1. monoclinic Zr<sub>3</sub>SnO<sub>8</sub> (space group P2): DFT-r2SCAN shear modulus 64 GPa, Young's modulus 169 GPa
2. W2Mo3 (space group I4/mmm), (105) surface: DFT-r2SCAN work function 4.68 eV
3. tetragonal HgZnGeS<sub>4</sub> (space group I-4): DFT-HSE06 theoretical band gap 2.40 eV
4. rhombohedral SrHfO<sub>3</sub> (space group R-3): DFT-r2SCAN density 7.05 g/cm³, energy above competing phases 86 meV/atom, cohesive energy 6.90 eV/atom; vs observed: SrHfO3 (orthorhombic perovskite, Pnma): density = 7.6 g/cm³
5. orthorhombic ZrMoSi(101) surface (space group Pnma): DFT-r2SCAN work function 3.66 eV
6. AlB2-type ZrB2 (space group P6/mmm), (11-22) surface: DFT (LDA) surface energy 3.50 J/m²
7. CdZn4Te4Se (space group Imm2), interstitial Mg: r2SCAN+rVV10 (remark: with one Zn atom pushed out of its site, with the framework broken) binding energy of one added Mg atom -1.24 eV
8. NaCl-type HfC(100) surface: DFT-r2SCAN work function 4.16 eV; vs observed: work function = 3.26 eV (single crystal, (100) face, cold field emission tip, from FN slope and energy distribution, field emission FN plot)
9. ScRhSi (space group Pnma), (101) surface: DFT-r2SCAN work function 3.39 eV
10. orthorhombic ZnGeAsP (space group I2<sub>1</sub>2<sub>1</sub>2<sub>1</sub>): the study of doping limits (r2SCAN, against HSE06's band edges) n-type doping limit below the conduction-band bottom 0.423 eV, p-type doping limit above the valence-band top -0.27 eV
11. LaNi2Rh3 (space group P6/mmm), (11-21) surface: the study of adsorption in HSE06 (starting from r2SCAN's structures) adsorption energy of O by HSE06 -0.60 eV, adsorption energy of N by HSE06 -0.70 eV, adsorption energy of N less that of O by HSE06 -0.106 eV
12. BiOS (space group I4/mmm): G0W0 with spin-orbit coupling theoretical band gap 1.04 eV
13. monoclinic CaLaCrMoO<sub>6</sub> (space group Pc): r2SCAN+U, with HSE06's ε∞ highest vibration at Γ, with the longitudinal shift 755 cm⁻¹
14. stannite CuZn<sub>2</sub>InS<sub>4</sub>(102) surface (space group I-42m): DFT-r2SCAN surface energy 0.56 J/m²
15. tetragonal In<sub>2</sub>GeSe (space group I-42d): DFT-r2SCAN energy of the cheapest swap of two unlike atoms 1.46 eV
16. tetragonal MgHfN<sub>2</sub> (space group I4<sub>1</sub>/amd): r2SCANh formation energy -1.70 eV per atom
17. Ta3VO8 (space group Cm): DFT-r2SCAN volume 13.1 Å³ per atom
18. AcIr2Ga4 (space group Pnma), (100) surface: DFT-r2SCAN surface energy 1.26 J/m²
19. orthorhombic Ba<sub>2</sub>Sc<sub>2</sub>O<sub>5</sub> (space group Pbam): r2SCAN+rVV10 bulk modulus 111 GPa
20. rhombohedral Sr<sub>3</sub>Sc<sub>4</sub>O<sub>9</sub> (space group R3): an optimally tuned hybrid (PBE-based, with a spin-orbit correction) theoretical excess of the least direct gap over the band gap, by the optimally tuned hybrid 0.04 eV
21. laitakarite (Bi4Se3) (space group R-3m): optB86b-vdW volume 30.5 Å³ per atom; vs observed: volume = 30.08 Å³/atom (diffraction)
22. trigonal Zn<sub>3</sub>GaO<sub>3</sub>N(11-20) surface (space group P3m1): DFT-r2SCAN ionization energy 5.85 eV
23. rhombohedral In<sub>3</sub>SnO<sub>6</sub> (space group R-3): DFT-r2SCAN theoretical band gap 0.00 eV
24. orthorhombic CaZn<sub>2</sub>Ga (space group Pnma): DFT-r2SCAN formation energy -0.38 eV per atom
25. monoclinic LaAsO<sub>3</sub> (space group P2<sub>1</sub>/m): G0W0@r2SCAN theoretical excess of the least direct gap over the band gap by G0W0, before the exciton 0.00 eV
26. Li2CdSnS4 (space group Pmn21): DFT-r2SCAN depth of the self-trapped hole's level 0.77 eV, hole self-trapping energy 0.11 eV
27. tetragonal Ta<sub>2</sub>Te (space group P4/nmm): DFT-r2SCAN bulk modulus 54 GPa
28. orthorhombic Sn<sub>8</sub>Ge<sub>7</sub>IrF<sub>48</sub> (space group Fmmm): r2SCAN0 theoretical band gap 3.38 eV
29. YBi15O24 (space group P1): r2SCANh theoretical band gap with spin-orbit coupling 3.36 eV, density 8.51 g/cm³, energy above competing phases 33 meV/atom
30. orthorhombic Zr<sub>3</sub>GeSi (space group Cmmm): DFT-r2SCAN density 6.51 g/cm³, energy above competing phases 1 meV/atom, cohesive energy 6.03 eV/atom, states at Fermi level 0.77 per eV per atom
31. Cs2K4Zn2O5 (space group P42/mnm): DFT-r2SCAN volume 21.1 Å³ per atom
32. orthorhombic Co<sub>2</sub>Ir (space group Cmcm): r2SCAN+rVV10 formation energy 0.04 eV per atom